First-principles data

compound & space group & case & theory & result & measured \\
\hline
YScCl3 & C2/m & - & HSEsol & calculated least direct gap 1.34 eV; density 3.17 g/cm³ & - \\
Tl3ScO3 & P21/m & - & r2SCAN+rVV10 & shear modulus 17 GPa; Young's modulus 43 GPa & - \\
vacancy-ordered double perovskite caesium hexachloroplatinate & Fm$\bar{3}$m & - & hybrid DFT (HSE06) & calculated least direct gap 3.42 eV & optical gap 2.16 eV (powder) \\
MoWCsCl$_7$ & P2$_1$ & - & r2SCAN+U+rVV10 & net moment 0.00 μB/atom & - \\
KSbS$_2$ & C2/c & - & DD-r2SCANH with spin-orbit coupling & excess of the least direct gap over the band gap by DD-r2SCANH 0.00 eV & - \\
TiSBr & P3m1 & - & r2SCAN+rVV10 & energy of formation -1.47 eV/atom & - \\
AlMgCa & Cmcm & - & DFT (r2SCAN) & energy of formation -0.21 eV/atom & - \\
KCrS2 & R-3m & start: HSE06 & DFT (HSE06) & band gap of the HSE06 run from which G0W0 starts 2.48 eV & - \\